| formula | symmetry | system | method | remark | volume [Å³/atom] | experiment |
|---|---|---|---|---|---|---|
| CuAg3 | #187 | - | GGA-PBEsol | - | 15 | - |
| MgAgAl4 | #12 | - | r²SCAN | - | 17 | - |
| RbTlS | #156 | - | DFT-LDA | - | 31 | - |
| In2AlNAs2 | #8 | - | vdW-DF3-opt2 | - | 22 | - |
| In3BNSb3 | R3m | - | HSE | - | 25 | - |
| A15 V3Ge | Pm-3n | +1.2% uniaxial strain along [110] | r²SCAN+rVV10 | - | 13 | unstrained V3Ge (Pm-3n): volume = 13.61 Å³/atom (diffraction) |
| Lu3FeSb | #221 | - | HSE | - | 25 | - |
| K2HOCl | #11 | - | GGA-PBEsol | - | 21 | - |
| HfC2 | P6/mmm | - | HISS | - | 9 | - |
| CdZn3Te2S2 | #38 | - | PET-MAD-S 1.6 (machine-learned potential) | - | 25 | - |
| Nb3W | #223 | - | vdW-DF3-opt2 | - | 18 | - |
| CdHg3SeTe3 | #160 | - | GGA-PBEsol | - | 33 | - |
| In5Al2As5P2 | #160 | - | r²SCAN | - | 26 | - |
| BiSbV2O8 | P2 | - | DFT-LDA | - | 14 | - |
| Pb2Ge7Si | #44 | - | HSE | - | 26 | - |
| AlRh2Ni | #123 | - | HISS | doubtful: a missing or small moment may come from starting with too little spin, or none | 12 | - |